Simulation summary

Formula	Space group	Case	Theory	Result	expt.
tetragonal BaTiN2	P4/nmm	-	HSE06	calculated least direct gap 1.99 eV; calculated band gap with spin-orbit coupling 1.73 eV	-
(010)-oriented triclinic Ba2Ti11O24 surface	P1	-	r2SCAN	surface energy 0.8 J/m²	-
monoclinic Ba2PrRuO6	C2/m	-	r²SCAN+rVV10	density 6.61 g/cm³; energy above competing phases -36 meV/atom	-
Nb3Ga	P42/n	-	PBEsol	volume 17 Å³ per atom	Nb3Ga (Pm-3n): volume = 17.21 Å³/atom (diffraction)
(112)-oriented tetragonal CrMnPt6 surface	P4/mmm	-	r2SCAN	surface energy 1.8 J/m²	-
trigonal NiGa35N36	P3m1	-	r2SCAN	density 6.10 g/cm³; energy above competing phases 23 meV/atom; cohesive energy 4.45 eV/atom	-
triclinic CuIn3Se5	P1	-	r²SCAN+rVV10	formation energy -0.6 eV per atom	-
monoclinic In5Sn6	C2/m	-	r²SCAN+rVV10	magnetic moment 0.0 μB per atom	-
brownmillerite-type Sr2In2O5	-	-	r2SCAN	volume 16 Å³ per atom	volume = 15.46 Å³/atom (diffraction)
tetragonal Nb2Mo	I4/mmm	-	r2SCAN	formation energy -0.1 eV per atom	-
tetragonal ZnBeGe2N4	I-4	-	HSE06	calculated least direct gap 3.77 eV	-
GdRu4Sn4Sb2	I-42m	(112) surface	r2SCAN	adsorption energy of H by r2SCAN -0.96 eV; adsorption energy of O by r2SCAN -0.90 eV; adsorption energy of H less that of O by r2SCAN -0.05 eV	-
orthorhombic CaIr2B2	Fddd	-	r2SCAN	bulk modulus 188 GPa	-
Ni2SnSe3	P-3m1	(01-11) surface, no spin	LDA	work function 5.0 eV	-
Mn2Pt5Ge	Cmmm	-	r2SCAN	magnetic moment 0.0 μB per atom	-
orthorhombic CaTi3O	Cmcm	-	PBEsol	formation energy -1.0 eV per atom	-